rhombohedral Bi2 S1 Te2 [R-3m], +1.2% biaxial strain in the (0001) plane by HSE06 hybrid DFT => calculated bandgap 0.35 eV [measured: unstrained Bi2 S1 Te2 (R-3m): band gap 0.22 eV (polycrystal, from the Seebeck coefficient against temperature)]
trigonal Al1 Ga1 N1 P1 [P3m1], -1% biaxial strain in the (10-10) plane by DFT (PBEsol) => calculated bandgap 0.00 eV
rhombohedral Bi1 Pt2 Sb1 Y2 [R3m] by vdW-DF-cx => calculated bandgap 0.00 eV
AlBiO4 [P3121] by DFT (PBEsol) => calculated bandgap 1.19 eV
RuNi3Ge2Si2 [Pm] by DFT (PBE) => calculated bandgap 0.00 eV
tetragonal C1 N1 Nb1 Ta1 [P4/mmm], +2.4% biaxial strain in the (001) plane by DFT (PBEsol) => calculated bandgap 0.00 eV
spinel CdAl2S4 by DFT (PBEsol) => calculated bandgap 2.51 eV [measured: CdAl2S4 (I-4): band gap 3.82 eV (single crystal, 295 K, transmittance and reflectance)]
orthorhombic Bi1 Na3 O4 [Cmmm], -2.4% biaxial strain in the (001) plane, other dimensions held by HSE06@PBE => calculated bandgap 2.41 eV [measured: unstrained Bi1 Na3 O4 (monoclinic, P2/c): band gap 2.61 eV (powder)]
InGaPSb [Pmm2], -0.8% biaxial strain in the (001) plane by DFT (PBEsol) => calculated bandgap 0.00 eV
C11b MoSi2, -1.2% uniaxial strain along [001] by DFT (PBE) => calculated bandgap 0.00 eV
cubic O6 Sn1 Sr2 Zr1 [Fm-3m] by HSEsol => calculated bandgap 5.81 eV
trigonal N1 V2 [P-3m1] by DFT (PBE) => calculated bandgap 0.00 eV